Computed values

1. beryllonite (NaBePO4) in P21/c: r2SCANh volume per atom 10.6 Å^3/atom; vs experiment: volume 10.74 Å³/atom (diffraction)
2. hcp elemental erbium: revTPSS volume per atom 29.6 Å^3/atom; vs experiment: volume 30.64 Å³/atom (diffraction)
3. AlB2-type zirconium boride: PBE0 volume per atom 10.2 Å^3/atom; vs experiment: volume 10.18 Å³/atom (diffraction)
4. rock-salt SmTe in Fm-3m, 4f electrons in the valence: PBEsol+U volume per atom 34.5 Å^3/atom
5. calcium magnesium orthosilicate olivine: PBE0 volume per atom 12.2 Å^3/atom; vs experiment: volume 12.24 Å³/atom (diffraction)
6. Pd2MnSn in Fm-3m: RPBE volume per atom 17.1 Å^3/atom; vs experiment: volume 16.25 Å³/atom (diffraction)
7. tetrapotassium hexaniobate (K$_4$Nb$_6$O$_{17}$) in Pna2$_1$: r2SCAN0 volume per atom 15.3 Å^3/atom; vs experiment: volume 15.55 Å³/atom (diffraction)
8. Sc$_5$Ge$_3$ in P6$_3$/mcm: PET-OMat (a learned potential that was trained on PBE), at its own relaxed structure and not DFT's volume per atom 20.3 Å^3/atom
9. Cs2AgBiBr6 in Fm-3m: DFT-PBE volume per atom 37.8 Å^3/atom
10. wurtzite CdS in P63mc: vdW-DF-cx volume per atom 24.9 Å^3/atom; vs experiment: volume 25.12 Å³/atom (diffraction)
11. rock-salt cerium(III) nitride: DFT-PBE volume per atom 16.2 Å^3/atom; vs experiment: volume 15.73 Å³/atom (diffraction)
12. fcc nickel: r2SCAN+rVV10 volume per atom 10.4 Å^3/atom; vs experiment: volume 10.94 Å³/atom (293 K, diffraction)
13. silver orthomolybdate (Ag$_2$MoO$_4$) in Fd$\bar{3}$m: DFT-HSE06 volume per atom 14.8 Å^3/atom; vs experiment: volume 14.45 Å³/atom (298 K, diffraction)
14. ZnBr2 in I41/acd: HSE06+D3 volume per atom 28.4 Å^3/atom; vs experiment: volume 29.42 Å³/atom (diffraction)
15. B2 ScAl: rev-vdW-DF2 volume per atom 19.0 Å^3/atom
16. CeB4 in P4/mbm: r2SCAN+rVV10 volume per atom 10.4 Å^3/atom; vs experiment: volume 10.64 Å³/atom (diffraction)
17. FeAl in Pm-3m: PET-OMat (a learned potential that was trained on PBE), at its own relaxed structure and not DFT's volume per atom 11.9 Å^3/atom; vs experiment: volume 12.32 Å³/atom (diffraction)
18. Tl4Nb2S11 in P-1: DFT-HSE06 volume per atom 28.0 Å^3/atom; vs experiment: volume 25.44 Å³/atom (diffraction)
19. USi2 in I41/amd: LAK volume per atom 19.1 Å^3/atom; vs experiment: volume 18.14 Å³/atom (diffraction)
20. neodymium hexaboride (NdB$_6$) in Pm$\bar{3}$m: rVV10 volume per atom 10.1 Å^3/atom; vs experiment: volume 10.05 Å³/atom (diffraction)
21. EuAuSb in P6$_3$/mmc: HSE06+D3 volume per atom 25.4 Å^3/atom; vs experiment: volume 26.70 Å³/atom (diffraction)
22. Sm-211 (BaSm$_2$CuO$_5$): HSEsol volume per atom 14.0 Å^3/atom; vs experiment: volume 14.42 Å³/atom (diffraction)
23. cubic boron nitride: vdW-DF-cx volume per atom 5.9 Å^3/atom; vs experiment: volume 5.91 Å³/atom (diffraction)
24. fcc strontium: rVV10 volume per atom 52.5 Å^3/atom; vs experiment: volume 56.32 Å³/atom (diffraction)